Simulation summary

Crystal, Symmetry, System, Theory, Remark, Result, measured
Ti₂PtSi₂, P4/mbm, -, DFT-LDA, doubtful: it includes the strain energy of another functional's geometry, ΔH_f -1.0 eV atom⁻¹, -
SrZn₅, P6/mmm, -, vdW-DF-cx, -, density of states within about 0.2 eV of the Fermi energy 0.380 states/eV per atom, -
ScCd3AlO6, R3m, -, DFT (PBEsol), without LO-TO splitting, highest phonon wavenumber at q = 0 (without LO–TO splitting) 689 cm^-1, -
Al₅Ga₃O₁₂, P1, -, DFT (r2SCAN), -, volume 9 Å^3/atom, -
Al₂AsSb, P3m1, -, DFT-LDA, doubtful: the gap is so narrow that the bands may be inverted, directional harmonic mean hole mass ⟨1/m_h*⟩⁻¹ 0.211 m_e, -
LiNbO3-type zinc tin trioxide, R3c, "biaxial ε_∥ = +1%, (112̄0) plane", DFT (r2SCAN), -, perpendicular strain ε_⊥ along the (112̄0) normal -0.848 %, -
nitrate of potash (KNO₃), R3m, -, DFT (r2SCAN), -, volume 15 Å^3/atom, "volume 15.04 Å³/atom (123 K, diffraction)"
Cd₃Zn₃S₄Se₂, P3m1, -, MACE-MPA-0 (machine-learned potential), without LO-TO splitting, highest phonon wavenumber at q = 0 (without LO–TO splitting) 300 cm^-1, -
ZrPt₂Ge₃, Pm, -, DFT (PBEsol), -, bulk modulus K 112 GPa, -
Be₂Al₂Si₂P₅N, P1, -3.6% uniaxial strain parallel to [100], DFT (PBEsol), doubtful, static relative permittivity 13, -
Cu2InGaS4, I-4, -, DFT-LDA, -, volume 19 Å^3/atom, -
BaMgSeS, Pmm2, -, DFT (r2SCAN), -, ΔH_f -2.0 eV atom⁻¹, -
W2Ru2CN, Pm, -, PET-OMat-S (machine-learned potential), -, softest optical mode frequency at q = 0 (negative if unstable) 118.4 cm^-1, -
HfTi₃Sn₈, P422, -, r2SCAN+D3(BJ)-ATM, -, density of states within about 0.4 eV of the Fermi energy 0.538 states/eV per atom, -
KPN₂, Fd3̄m, -, DD-PBE0, -, calculated minimum direct band gap 4.657 eV, -
bismuth selenide bromide (BiSeBr), P6₃mc, "biaxial ε_∥ = +1.5%, (0001) plane", HSE06+D3, without LO-TO splitting, highest phonon wavenumber at q = 0 (without LO–TO splitting) 185 cm^-1, "BiSeBr (Pnma): highest zone-centre phonon 180 cm⁻¹ (film, Raman)"